Calculated properties

[r²SCAN] PbSi3CGe3 (space group Amm2), +1.5% biaxial strain in the (010) plane: lowest zone-centre optic mode frequency (negative when imaginary) = 51.14 cm-1
[r²SCAN] ordered Cd0.2Hg0.8Te (space group I-4): a-axis length = 10.39 Å, c-axis lattice parameter = 6.570 Å, density = 7.271 g/cm3, average nearest-neighbor distance = 2.843 Å
[LDA] NbTl2CsTe4 (space group I-42m) (remark: doubtful): effective mass of electrons = 0.90 mₑ
[r²SCAN] BiSrO3 (space group R3): V/N = 16.2 Å^3/atom [measured: BiSrO3 (P21/c): volume 15.38 Å³/atom (diffraction)]
[HSE06+D3(BJ)] GaIn3Te2Se2 (space group R3m), +1.5% shear strain between [1-100] and [11-20]: computed electronic band gap = 0.52 eV
[PET-OMat-S (machine-learned potential)] magnesium cyanamide (space group Pnma): isotropic average of the lattice thermal conductivity tensor at room temperature = 9.165 W/mK, lattice thermal conductivity (κxx + κyy + κzz)/3 at room temperature with one isotope per element = 9.380 W/mK
[HSE06] NiIr4Si2 (space group R-3m), +4.5% biaxial strain in the (0001) plane: lowest zone-centre optic mode frequency (negative when imaginary) = 82.64 cm-1
[PET-MAD-S 1.6 (machine-learned potential)] Ga2ZrHf5N2 (space group Amm2): arithmetic mean of the Voigt and Reuss shear moduli = 89.25 GPa, Hill-averaged Young's modulus = 217.9 GPa, νH = 0.221, polycrystalline longitudinal elastic wave velocity vl = 4.624 km/s, polycrystalline transverse sound velocity = 2.768 km/s, ΘD (elastic) = 358.8 K